First-principles data

## α-N (Pa-3), at 2 GPa
HSE06+D3 results
lattice constant a: 5.141 Å
density: 1.369 g/cm³
mean distance to the nearest neighbour: 1.101 Å
measured: N (cubic, Pa-3) at ambient pressure: a = 5.66 Å; N2 (face-centred cubic, Pa-3) at ambient pressure: density = 1.026 g/cm³ (single crystal)

## CuPtBa (P-6m2)
GGA-PBEsol results
volume: 23.8 Å³/atom

## CdZn3Cu2Ru2 (Fmmm)
WC results
density of states within about 0.2 eV of the Fermi level: 0.419 states/eV per atom

## CdZnCo4Zr2Hf2 (C2)
r²SCAN results
density: 9.877 g/cm³
mean distance to the nearest neighbour: 2.450 Å
lattice constant a: 6.670 Å
lattice constant b: 7.352 Å
lattice constant c: 6.710 Å
β of the conventional cell: 103.1 °

## ordered Si0.5Ge0.5 (P-6m2), +1.2% shear deformation between [0001] and [11-20]
LDA results
lowest optical phonon at the zone centre (negative if imaginary): 61.24 cm⁻¹

## Ti2Zn2C (R-3m)
GGA-PBEsol results
bulk modulus: 117 GPa

## hexagonal perovskite Ta4Ba5O15, +3% equibiaxial strain in (0001), other strain components zero
r²SCAN results
energy relative to the unstrained cell: 25.04 meV/atom
mean in-plane stress, positive in tension: 8.606 GPa

## SbScS2Te (Cm)
rVV10 results
formation energy: -1.04 eV/atom

## NbHfO4 (I41md)
LDA results
density of states within about 0.4 eV of the Fermi level: 0.512 states/eV per atom

## RhTi2C (P63/mmc)
AM05 results
remark: doubtful: it includes the strain energy of another functional's geometry
formation energy: -0.77 eV/atom

## Ag2SrSiSSe3 (P1)
GGA-PBEsol results
remark: without LO-TO splitting
highest zone-center phonon: 486 cm-1

## Au4V3Nb5 (P1)
SevenNet-l3i5 (machine-learned potential) results
remark: doubtful: it relaxed to a cell whose proportions differ from the given one's by over 8%
transverse speed of sound in a polycrystal: 1.766 km/s
elastic Debye temperature: 231.4 K

## CdSiN2 (I-42d), at 6 GPa
r²SCAN results
volume: 11.5 Å³/atom

## Ca2Sr2RbCs3As4 (Fmm2)
rev-vdW-DF2 results
electron effective mass: 0.21 m_e

## MgCa5S6 (C2/m)
GGA-PBEsol results
remark: doubtful
electron effective mass: 0.41 m_e

## Ag3PS4 (I-42m)
DD-r2SCANH results
theoretical band gap: 2.41 eV
measured: Ag3PS4 (Pmn21): band gap = 2.43 eV (powder, diffuse reflectance)